Simulation summary

r²SCAN predicts that ScTiN2 [#166] has a least plasma energy over polarisations of 5.62 eV, a share of sunlight that a flat surface absorbs of 46 %, a plasmonic quality −ε1/ε2 at 633 nm of 0.09, a reflectance at 633 nm of 25 %, a transmittance of daylight through a film 10 nm thick of 70 % and a contrast of the reflectance between polarisations at 633 nm of 7 points.

PBEsol predicts that V2ZnC [#166] has a phonon-limited resistivity at 300 K of 36.1 μΩ cm.

HSE06 predicts that KCuAu2S2 [#11] has a theoretical band gap of 1.93 eV.

HSE06 gives spinel CdRh2O4 a theoretical band gap of 2.75 eV.

HSE06 predicts that SnBrF [#62] has a theoretical band gap of 3.76 eV.

PBEsol predicts that Pb4As3 [#166] has a coherence length without defects of 2483 nm, a product of λ and the phonons' mean square energy of 59 meV², a London penetration depth without defects of 50 nm and a logarithmic mean energy of the phonons that couple of 8.5 meV.

HSE06 gives Mg4NF5 [#65] a theoretical least direct gap of 5.55 eV.

r2SCAN+D4 predicts that LaO(IO3) [#9] has a density of 5.92 g/cm³.

PBE0 gives Rb2Po2O5 [#32] a theoretical least direct gap of 3.26 eV and a density of 6.28 g/cm³.

linear response in PBEsol predicts that YBeBr [P-3m1] has an electron-phonon coupling λ of 0.63.

r2SCAN+rVV10 gives Sc3I5Br [#156] (remark: the magnetic order is undecided) a net moment of 0.22 μB/atom.

r2SCAN+rVV10 predicts that KYS2 [#166] has a theoretical band gap of 2.67 eV. Measurements on KYS2 (R-3m) find a band gap of 4.01 eV (doped, band edge in photoluminescence excitation).

r²SCAN gives RbIn2Ga2P2 [Immm] a density of 4.46 g/cm³, an energy above competing phases of 154 meV/atom, a cohesive energy of 2.84 eV/atom and a states at Fermi level of 0.30 per eV per atom.

HSE06 gives rhombohedral BTO a theoretical least direct gap of 4.33 eV. Experiment gives BaTiO3 (tetragonal, P4mm) a smallest direct gap of 3.13 eV (single crystal, 298 K, from k^2 extrapolation, optical absorption edge).

r²SCAN gives elpasolite K2LiAlF6 an electronic permittivity of 2.03, a lowest optical vibration of 125 cm⁻¹, a highest vibration at Γ, with the longitudinal shift of 653 cm⁻¹ and a polar coupling factor 1/ε∞ − 1/ε0 of 0.348.

r²SCAN gives Th2CuCH2 [#71] a volume of 15.7 Å³/atom.

r²SCAN predicts that Li2Th3Si3H [P-62m] has a net moment of 0.12 μB/atom.

r²SCAN predicts that CsY3Zn4Te2 [#164] has a volume of 27.6 Å³/atom.

r2SCAN+rVV10 predicts that CsTaTe3 [#194] has a width of the hyperbolic range of photon energy of 0.00 eV, a chroma C* of 13, a lightness L* of 61, a redness a* of 9, a yellowness b* of 10 and a least plasma energy over polarisations of 1.13 eV.

r2SCAN+rVV10 with independent particles and HSE06's gap, at 420 nm gives Rb3TaO4 [#62] (gap: HSE06, wavelength: 420, thickness: 500) a refractive index at 420 nm, if that lies below the direct gap of 1.71 and a birefringence at 420 nm, if that lies below the direct gap of 0.002.

r²SCAN gives gamma-magnesium hydride an energy of formation of -0.26 eV/atom. Experimentally, MgH2 (P42/mnm) has a formation enthalpy of -74 kJ/mol (298 K).

r2SCAN+rVV10 with independent particles and HSE06's gap, at long wavelengths gives NbOBrCl [#5] (gap: HSE06, wavelength: 589, thickness: 500) a long-wave refractive index by independent particles of 2.33 and a long-wave birefringence by independent particles of 0.462.

PBE predicts that LiMgRuGa [#216] has an energy of formation of -0.23 eV/atom.

PBEsol predicts that TlBaLaF6 [#107] has a density of 5.81 g/cm³.